GW (G0W0 from r2SCAN) run on C6H4N2Se [P21/c] finished: calculated band gap = 5.70 eV
r2SCAN-L run on L12 Pt3Sn [Pm-3m], -2% uniaxial strain along [111] finished: calculated band gap = 0.00 eV
GW (G0W0 from r2SCAN) run on Cu2ZnSiS4 [Pc], -3% biaxial strain in the (001) plane finished: calculated band gap = 2.71 eV; vs observed: unstrained Cu2ZnSiS4 (phase not stated): optical gap 3.25 eV (300 K, unpolarized light, optical absorption)
WC run on ZnSe, +1.2% shear, axes [110] and [001] finished: calculated band gap = 1.29 eV; vs observed: ZnSe (F-43m): band gap 2.7 eV (p-type)
HSE06+D3(BJ) run on Zr2I4BrCl [Pm] finished: calculated band gap = 0.83 eV
HSE run on Ag2HgSiS2Se2 [Fmm2] finished: calculated band gap = 1.08 eV
GW (G0W0 from r2SCAN) run on beta-SnS [Cmcm], +3% biaxial strain in the (001) plane finished: calculated band gap = 0.84 eV; vs observed: unstrained SnS (Pnma): band gap 1.01 eV (powder, diffuse reflectance spectroscopy)
r²SCAN run on ordered Mg0.2Hg0.4Cd0.4Te [R3m] finished: calculated band gap = 0.43 eV
HSE run on HfZr2N3 [P21/m] finished: calculated band gap = 0.00 eV
HSEsol run on Ca2ScBiO6 [Fm-3m] finished: calculated band gap = 4.31 eV
r²SCAN run on CeSF [P63/mmc] finished: calculated band gap = 0.00 eV; vs observed: CeSF (P4/nmm): band gap 2.08 eV (optical absorption edge)
HSE12s run on Ca3CuN2O [P4/mmm], +2% [001] uniaxial strain finished: calculated band gap = 0.00 eV